First-principles data

Crystal, Space group, Case, Theory, Cell volume per atom [Å³/atom], experiment
rock-salt hafnium carbide, Fm-3m, under biaxial strain of -0.5% in the (110) plane, PBEsol, 12, -
SnPbS2, Imma, -, PBE, 27, -
tetragonal silicon disulfide, -, uniaxial strain ε = -3% along [100], SevenNet-l3i5 (machine-learned potential), 23, unstrained SiS2 (I-42d): volume 21.34 Å³/atom (diffraction)
InAl2BN4, Cm, -, PBE, 11, -
Ca2ScTaO6, Amm2, -, MACE-MPA-0 (machine-learned potential), 14, -
hexagonal aluminum antimonate, P6_3mc, -, PBE, 24, -
clausthalite (lead selenide), -, uniaxial strain ε = -0.8% along [110], GFN1-xTB (tight binding), 26, "unstrained PbSe (Fm-3m): volume 28.45 Å³/atom (120 K, diffraction)"
rhombohedral Al2PSb, R3m, under biaxial strain of -2% in the (0001) plane, PBEsol, 24, -